Simulation summary

Formula  Space group  Case  Theory  Remark  Result  expt.
SnGe5Pb2  Cmm2  -  HSE06  -  ΔH_f 0.19 eV per atom  -
Pb2SSeTe2Zn2  Pm  -  DD-RSH-CAM+SOC  -  calculated E_g 1.44 eV  -
GaS  Pnnm  -  DD-r2SCANH  -  calculated min. direct gap 3.190 eV  GaS (P63/mmc): smallest direct gap = 2.79 eV (powder, diffuse reflectance)
BiS2Sc  C2/c  -2.4% uniaxial strain parallel to [010]  PBEsol  doubtful  E_strained − E_unstrained 2.924 meV atom⁻¹  -
ScGaAl3N5  Imm2  -  PBEsol  -  static k value 10.0  -
Pt2S2SeSnTe3  Cm  -  rMS-RPBEl  doubtful: it includes the strain energy of another functional's geometry  ΔH_f -0.31 eV per atom  -
Zn4SSe2Te  I-42m  -3% uniaxial strain along [001], other dimensions held  r2SCAN  -  E_strained − E_unstrained 5.883 meV atom⁻¹; σ_uniaxial (tensile > 0) -2.741 GPa  -
CdMgS4Zn2  P-42m  -  r2SCAN+D4  -  mean high-frequency relative permittivity 4.987; zero-frequency electronic refractive index (directional average) 2.233; birefringence Δn (n_e − n_o) -0.001  -